Calculated properties

Compound & Symmetry & Case & experiment & Theory & Remark & Result \\
\hline
Pt₆GeSi₂ & P31m, #157 & (0001) in-plane biaxial strain of +0.75% & - & AM05 & doubtful: the cell's symmetry or starting geometry may have kept it from a lower structure & density of states N(E) averaged over approximately EF ± 0.2 eV 0.182 states/eV per atom \\
B1 gallium mononitride & - & - & GaN (adamantine): band gap 3.4 eV (300 K) & DFT (r2SCAN) & - & calculated VBM–CBM gap 1.10 eV \\
HfSnSSe3 & P3m1 & -1% biaxial strain in the (0001) plane & - & PBE+D3(BJ) & - & elastic strain energy 2.179 meV/atom; mean biaxial stress (tension positive) -1.442 GPa \\
KCo4F13 & I-4 & - & - & PBE+U & - & unit-cell parameter a 9.406 Å; unit-cell parameter c 5.004 Å \\
PbZrO₂Se & P4mm, #99 & +2% biaxial strain in (100), no Poisson relaxation & - & DFT (PBE) & doubtful & average electron effective mass 0.54 m_0 \\
Ga3AlAs4 & R3m & - & - & DFT (PBEsol) & - & D_calc 4.897 g/cm³; mean nearest-neighbour distance 2.451 Å; unit-cell parameter a 4.006 Å; unit-cell parameter c 39.23 Å; avg. NN distance at the As site (4 neighbors) 2.453 Å \\
CdSc₂S₄ & Aem2, #39 & - & - & MACE-MPA-0 (machine-learned potential) & - & G_VRH 8.91 GPa; isotropic Young's modulus in the Voigt–Reuss–Hill (VRH) scheme 23.85 GPa; highest Γ-point phonon frequency of the simulation cell 362.3 cm-1; E − E(I-4 ordering) 18.91 meV/atom; Poisson's ratio from the Hill-averaged bulk and shear moduli 0.338; isotropic aggregate VP 3.573 km/s \\
Sb2Se2Te & - & sheet, +1.6% biaxial strain in its plane & - & HSE06@PBE & - & calculated VBM–CBM gap 0.97 eV \\
Mg₂TiGeO₆ & R3, #146 & - & - & LAK & - & calculated minimum direct band gap 3.886 eV \\
TaNbAsP & Imm2, #44 & +2% biaxial strain in (001), no Poisson relaxation & - & DFT (PBE) & - & density of states N(E) averaged over approximately EF ± 0.2 eV 0.184 states/eV per atom; elastic strain energy 17.73 meV/atom; mean biaxial stress (tension positive) 8.294 GPa \\
FeCoB₂ & Pmn2₁, #31 & (001) in-plane biaxial strain of +2% & - & DFT (PBEsol) & - & magnetic moment 0.28 μB per atom \\
K₅NBr₂ & P4/mmm, #123 & P = 2 GPa & - & DFT (PBEsol) & doubtful & density of states N(E) averaged over approximately EF ± 0.2 eV 0.132 states/eV per atom \\
SnGe₂N₄ & Imma, #74 & - & - & PET-MAD-S 1.6 (machine-learned potential) & - & lowest q = 0 optical phonon frequency ν_opt (minus sign if imaginary) 109.0 cm-1 \\
MgSnO2 & P4mm & at 6 GPa & - & PBE+D3(BJ) & - & volumetric strain -15.38 % \\
Ag₃In & Cmmm, #65 & - & - & DFT (PBE) & - & density of states N(E) averaged over approximately EF ± 0.2 eV 0.267 states/eV per atom \\
Si₂GeO₆ & C222, #21 & (010) in-plane biaxial strain of -2% & - & DFT (r2SCAN) & - & atomic volume 14.3 Å³ per atom \\
Lu₂ScAlO₆ & I4/m, #87 & - & - & DFT (PBEsol) & doubtful & hole effective mass (harmonic mean over directions) 1.278 m_0 \\
BAl₃N₄ & P-43m, #215 & P = 4 GPa & - & DFT (PBEsol) & - & atomic volume 9.1 Å³ per atom \\
La2CoO4 & Cmce & started as Cmce & volume 13.50 Å³/atom (diffraction) & DFT (PBEsol) & - & atomic volume 12.9 Å³ per atom \\
KLiTa₂O₆ & R3, #146 & P = 6 GPa & - & DFT (PBE) & - & atomic volume 11.9 Å³ per atom \\
GaAlSb2 & P-4m2 & -3% biaxial strain in the (001) plane & - & RPBE & - & calculated minimum direct band gap 0.446 eV \\
Ta5WN6 & P-31m & - & - & DFT (PBEsol) & - & density of states N(E) averaged over approximately EF ± 0.4 eV 0.292 states/eV per atom \\
ScFe₃Mn₃Sn₆ & P6mm, #183 & - & - & DFT (PBE) & doubtful: the average over energy may be far from the value at the Fermi level itself, and can even change the other way & density of states N(E) averaged over approximately EF ± 0.4 eV 0.693 states/eV per atom \\
2H-zinc(II) sulfide & - & input structure: wurtzite (B4) & shear modulus 33.3 GPa (single crystal), Young's modulus 87.3 GPa (single crystal) & MACE-MPA-0 (machine-learned potential) & - & G_VRH 30.84 GPa; isotropic Young's modulus in the Voigt–Reuss–Hill (VRH) scheme 80.43 GPa; energy per atom referenced to the R3m structure 1.81 meV/atom \\
In₅NAs₄ & R3m, #160 & +6.75% shear, axes [0001] and [1-100] & - & PET-OMat-S (machine-learned potential) & - & elastic strain energy 8.045 meV/atom; τ 1.380 GPa \\
As₂AlB₃N₆ & P3m1, #156 & P = 1 GPa & - & rev-vdW-DF2 & - & density of states N(E) averaged over approximately EF ± 0.4 eV 0.191 states/eV per atom \\
W7Mo & P-4m2 & +3% uniaxial strain along [110], other dimensions held & - & TPSS & - & density of states N(E) averaged over approximately EF ± 0.2 eV 0.354 states/eV per atom \\
TiWMoAl & F-43m, #216 & - & - & PET-OMat-S (machine-learned potential) & - & formation enthalpy -0.13 eV per atom \\
FeSb (iron monoantimonide) & Cmcm, #63 & (001) in-plane biaxial strain of +0.5% & - & DFT (PBEsol) & - & atomic volume 16.9 Å³ per atom \\
inverse spinel dicadmium stannate & Imma, #74 & - & - & MACE-MPA-0 (machine-learned potential) & - & G_VRH 39.41 GPa; isotropic Young's modulus in the Voigt–Reuss–Hill (VRH) scheme 106.3 GPa; energy per atom referenced to the Pbam structure 0.960 meV/atom; Poisson's ratio from the Hill-averaged bulk and shear moduli 0.349; isotropic aggregate VP 5.055 km/s; polycrystalline transverse sound velocity 2.436 km/s \\
MnZnOS & P3m1, #156 & - & - & SevenNet-l3i5 (machine-learned potential) & - & B0 76 GPa \\
Ga₃NPAs & P3m1, #156 & - & - & MACE-MPA-0 (machine-learned potential) & - & B0 79 GPa \\